| Formula | Space group | System | Method | Remark | Enthalpy of formation [eV atom⁻¹] | experiment |
|---|---|---|---|---|---|---|
| Zn-Au-Ag compound ZnAuAg3 | No. 8 | - | r2SCAN | - | -0.05 | - |
| B4N2AsSb | P-4m2 | - | MS-B86bl | - | 0.48 | - |
| Ti-Ag compound TiAg | No. 166 | - | r2SCAN | - | 0.19 | TiAg (P4/nmm): formation enthalpy -3.199 kJ/mol (powder, direct synthesis calorimetry) |
| magnesium zinc selenide MgZn2Se3 | No. 119 | - | PBEsol | - | -0.84 | - |
| IrSn | R-3m | - | RPA@r2SCAN | - | 0.02 | - |
| RuZrTaN2 | R3m | - | r2SCAN | - | -0.87 | - |
| Sb2TeSe2 | C2/m | - | vdW-DF2 | doubtful: it includes the strain energy of another functional's geometry | -0.09 | - |
| AlB4Sb5 | No. 44 | - | MACE-MPA-0 (machine-learned potential) | - | 0.32 | - |
| Ag4PbBi | F-43m | - | PBEsol | - | 0.02 | - |
| Tl3BiTe4 | I4/mmm | - | r2SCAN | - | -0.25 | - |
| lanthanum indium hydride LaInH6 | No. 166 | - | PBEsol | - | -0.04 | - |
| W3TaS7Te | No. 156 | - | optB86b-vdW | - | -0.89 | - |
| Ta-Hf compound Ta3Hf4 | No. 139 | - | MACE-MPA-0 (machine-learned potential) | - | 0.16 | - |
| Li-Yb-Ga compound LiYbGa | No. 187 | - | r2SCAN-L | doubtful: it includes the strain energy of another functional's geometry | -0.33 | - |
| Pd-Al compound Pd8Al | No. 139 | - | PBEsol | - | -0.31 | - |
| ordered Cd0.5Zn0.5Te | No. 33 | - | PBEsol | - | -0.38 | - |
| sodium silver bismuth sulfide Na2AgBiS4 | No. 112 | P-4 site ordering, fraction of unlike pairs = 67% | r2SCAN | - | -0.52 | - |
| Pt2TiS3Se3 | No. 146 | - | PBEsol | doubtful: it includes the strain energy of another functional's geometry | -0.64 | - |
| hafnium platinum nickel silicide Hf3Pt2NiSi3 | No. 44 | - | r2SCAN | - | -1.03 | - |
| Sr2CrNbO6 | C2/m | spins ferromagnetic | r2SCAN | doubtful: it includes the strain energy of another functional's geometry | -3.11 | - |
| Ti2TaNbNi2Ga10 | I4/mmm | - | PBEsol | - | -0.26 | - |
| Nb2Co2GaBi | I-42d | - | PBEsol | - | -0.23 | - |
| Sc-Fe-Cu compound Sc5Fe4Cu | No. 123 | - | PET-OMat-S (machine-learned potential) | - | -0.09 | - |
| HgPb4SeTe4 | No. 107 | - | r2SCAN+rVV10 | - | -0.40 | - |